Q: What does DFT (PBEsol) give for Hf2Mg3O7 [No. 36] ((001)-plane biaxial strain: +1.5%)?
A: The CBM effective mass is 0.40 mₑ.

Task: estimate the DFT (r2SCAN) result for IrLaP [No. 109] ((110)-plane biaxial strain: -1.5%).
Answer: lowest Γ-point phonon frequency excluding acoustic modes (imaginary reported as negative) 78.93 cm-1

Task: estimate the optB88-vdW result for AlBP2 [No. 164].
Answer: D(E) averaged from about 0.2 eV below to about 0.2 eV above EF 0.298 states/eV per atom

Task: estimate the PET-MAD-S 1.6 (machine-learned potential) result for Ti2NbCo9 [Cmmm] (+2.4% uniaxial strain along [100]).
Answer: strain energy Es 5.990 meV per atom and uniaxial stress (+ tensile, − compressive) 6.837 GPa

Q: What does Tersoff (force field) give for SiGe [Pm] (+0.8% uniaxial strain along [010])?
A: The strain energy Es is 0.631 meV per atom and the uniaxial stress (+ tensile, − compressive) is 1.172 GPa.

Task: estimate the revPBE+D3(BJ) result for wurtzite CdSe.
Answer: Hill shear modulus 10.09 GPa, E_Hill 28.43 GPa, elastic modulus C11 65.62 GPa, elastic modulus C12 49.17 GPa and elastic modulus C13 40.90 GPa
Experiment gives it a shear modulus of 15.3 GPa, a Young's modulus of 42 GPa, a C11 of 74 GPa (hexagonal, class 6mm), a C12 of 46.1 GPa and a C13 of 39.3 GPa (hexagonal, single crystal, constant electric field).

Q: What does DFT (r2SCAN) give for Pb3SnCs4Br12 [No. 229]?
A: The formation energy is -1.56 eV per atom.

Task: estimate the PBEsol+D3(BJ) result for C [Fd-3m] (+1% biaxial strain in the (001) plane).
Answer: strain energy Es 3.682 meV per atom and mean in-plane normal stress in the tension-positive convention 11.45 GPa

Task: estimate the DFT-LDA result for NbYO4 [No. 115].
Answer: calculated Eg^dir 2.054 eV
Measurements on NbYO4 (C2/c) find a band gap of 4.1 eV.

Task: estimate the MACE-MPA-0 (machine-learned potential) result for BiLi2AsO6 [No. 83].
Answer: elastic modulus C44 39.91 GPa, Poisson's ratio from the Hill-averaged bulk and shear moduli 0.316, polycrystalline P-wave velocity 5.715 km/s, transverse elastic wave velocity in the polycrystal 2.967 km/s and elastic-constant Debye temperature TD 435.8 K

Task: estimate the DFT (PBE) result for AlGaAs2 [No. 156].
Answer: average volume per atom 23.7 Å³/atom

Task: estimate the HSE06@PBE result for InI [No. 63] (P = 1.5 GPa).
Answer: calculated Eg^dir 1.525 eV

Q: What does DFT (PBEsol) give for ZrHfO4 [No. 11] (ε_biax = +2% in the (001) plane, all other strains zero) (remark: doubtful)?
A: The hole effective mass (harmonic mean over directions) is 1.237 mₑ.

Q: What does DFT (r2SCAN) give for CaCu5-type Ir5Th?
A: The D(E) averaged from about 0.2 eV below to about 0.2 eV above EF is 0.987 states/eV per atom.

Task: estimate the DFT (PBE) result for GaIn3Sb4 [No. 215].
Answer: Hill shear modulus 20.03 GPa, E_Hill 51.19 GPa, elastic modulus C11 56.92 GPa, elastic modulus C12 29.07 GPa, elastic modulus C44 25.56 GPa and Poisson's ratio from the Hill-averaged bulk and shear moduli 0.278

Q: What does r²SCAN+rVV10 give for Sc2Y3N5 [No. 166]?
A: The calculated bandgap is 0.44 eV.

Task: estimate the DFT (PBEsol) result for Ru3PdSiGe3 [No. 6].
Answer: D(E) averaged from about 0.2 eV below to about 0.2 eV above EF 0.464 states/eV per atom

Q: What does DFT (PBEsol) give for InAl2As2Sb [Imm2] (on the lattice of GaAl2As2Sb)?
A: The average nearest-neighbour interatomic distance is 2.470 angstrom and the average In-site bond length (4 nearest neighbors) is 2.652 angstrom.

Task: estimate the revPBE result for MgB2C2 [P-3m1].
Answer: formation energy 0.00 eV per atom

Task: estimate the DFT-LDA result for Ru3ZrB2 [No. 191] (remark: doubtful: it includes the strain energy of another functional's geometry).
Answer: formation energy -0.47 eV per atom

Q: What does hybrid DFT (HSE06) give for Fe2BiLaO6 [No. 146]?
A: The calculated bandgap is 2.43 eV.
When Fe2BiLaO6 (orthorhombic perovskite, Pnma) is measured, the band gap is 2.17 eV (ceramic, UV-Vis-NIR diffuse reflectance).

Q: What does DFT (PBE) give for In5P2As2Sb [No. 44] ((001)-plane biaxial strain: +1.5%)?
A: The average volume per atom is 29.9 Å³/atom.

Q: What does r²SCAN+D3(BJ) give for Ga3InS4 [No. 156] (ε_biax = +2% in the (0001) plane, all other strains zero)?
A: The average nearest-neighbour interatomic distance is 2.399 angstrom, the distance from gallium to the closest atom in its first coordination shell is 2.368 angstrom and the maximum first-shell Ga–neighbour separation r_max is 2.620 angstrom.

Q: What does SevenNet-l3i5 (machine-learned potential) give for ZrTiPb2O6 [No. 123]?
A: The average volume per atom is 13.7 Å³/atom.

Q: What does DFT-LDA give for Sn3Ge3N8 [Pm]?
A: The CBM effective mass is 0.19 mₑ.

Task: estimate the r²SCAN+rVV10 result for Sn4ZrSe10 [P-3m1] (on the lattice of Sn4GeSe10).
Answer: calculated Eg^dir 0.992 eV

Task: estimate the PET-OMat-S+D3(BJ) (machine-learned potential) result for Ga2SeS [R3m] (+3.38% shear strain between [1-100] and [0001]).
Answer: strain energy Es 0.793 meV per atom and shear stress 0.355 GPa

Q: What does DFT (PBEsol) give for Zn2GeSiN4 [No. 7] ((010)-plane biaxial strain: -3%)?
A: The maximum first-shell Zn–neighbour separation r_max is 2.020 angstrom and the εzz (z normal to the (010) plane) is 2.125 %.

Task: estimate the DFT (r2SCAN) result for CrW3C2N2 [Fmm2].
Answer: average volume per atom 9.8 Å³/atom

Task: estimate the PBE0 result for AlGaPSb [No. 119].
Answer: calculated bandgap 1.72 eV

Task: estimate the PBE+D3(BJ) result for 2H β-GaSe ((0001)-plane biaxial strain: +1.2%).
Answer: unit cell dimension a 3.823 angstrom, lattice parameter c 15.85 angstrom, theoretical density 4.923 g cm⁻³, average nearest-neighbour interatomic distance 2.474 angstrom, distance from gallium to the closest atom in its first coordination shell 2.453 angstrom and maximum first-shell Ga–neighbour separation r_max 2.495 angstrom
In experiments on unstrained GaSe (P63/mmc), a = 3.76, c = 15.94 Å (X-ray diffraction). In experiments on unstrained GaSe (hexagonal, P63/mmc), the density is 5.03 g/cm³.

Q: What does DFT (PBEsol) give for Sn2CdPbS4 [No. 12] ((100)-plane biaxial strain: -1.5%) (remark: doubtful: the gap is so narrow that the bands may be inverted)?
A: The CBM effective mass is 0.23 mₑ.